titanium(III) oxychloride [Pmmn, no. 59], [010] axis strained uniaxially by -2.25% by r²SCAN+D3(BJ) -> volume 15.9 Å³ per atom; vs experiment: unstrained TiOCl (Pmmn): volume 17.14 Å³/atom (diffraction)
BaLaTi2O6 [P4/mmm, no. 123] by PBEsol -> volume 12.3 Å³ per atom